Computed values

r2SCAN+rVV10 predicts that the (01-15) facet of Th₃N₄ in R-3m has an ionization potential of 3.56 eV. HSE06+D3 predicts that AgBiP₂S₆ in P-1 has a calculated least direct gap of 2.17 eV, a density of 4.58 g/cm³ and an energy above competing phases of -17 meV/atom. As measured, AgBiP2S6 (P-1) has a band gap of 1.7 eV (powder, 295 K, diffuse reflectance).